Computed values

When WAs₂ (C2/m) is calculated with GGA-PBEsol, the enthalpy of formation is -0.12 eV per atom. When Li2SO4 (Fd-3m) is calculated with r²SCAN, the enthalpy of formation is -1.95 eV per atom. Experimentally, Li2SO4 (II, P21/c) has a formation enthalpy of -1434.4 kJ/mol. When Zn₄SiTe₆ (C222) is calculated with r2SCAN+rVV10, the enthalpy of formation is -0.40 eV per atom. When Na₃MoO₃N (Pmn2₁) is calculated with r²SCAN, the enthalpy of formation is -1.72 eV per atom. We ran r²SCAN on Ac₂CuSiH₃ (R3m) and found that its enthalpy of formation is -0.64 eV per atom. We ran r²SCAN on Na₃B₇O₁₂ (I4̄3d) and found that its enthalpy of formation is -2.47 eV per atom. When Ag₃PO₄ (C2/c) is calculated with r²SCAN, the enthalpy of formation is -1.23 eV per atom. Experiment gives Ag3PO4 (cubic, P-43n) a formation enthalpy of -990 kJ/mol (298 K). We ran r2SCAN+rVV10 on K2NiF4-type Cs2CdCl4 (I4/mmm) and found that its enthalpy of formation is -2.01 eV per atom. As measured, Cs2CdCl4 (I4/mmm) has a formation enthalpy of -1326 kJ/mol, or -1.963 eV/atom (powder, 298.1 K, solution calorimetry). We ran HSE on Li₃ScBr₆ (C2) and found that its enthalpy of formation is -1.76 eV per atom. We ran optB86b-vdW on RbInO (C2/m) and found that its enthalpy of formation is -1.20 eV per atom. We ran r²SCAN on ThRhP (P6₃/mmc) and found that its enthalpy of formation is -1.45 eV per atom. We ran r²SCAN on Li2Ca4O5 (P-3m1) and found that its enthalpy of formation is -2.87 eV per atom.